First-principles data

crystal, symmetry, method, remark, result, experimental value
CuGaCr4S8, F-43m, HSE, not the ground state, computed largest energy gap near the Fermi level 0.927 eV; computed gap between the highest occupied and lowest unoccupied levels 0.927 eV; largest local spin magnetic moment μ_spin 3.050 μ_B, "ordered moment = 2.47 μB (for Cr, 2 K, powder neutron diffraction)"
KAsF4, C2, revTPSS, -, computed energy band gap 4.92 eV, -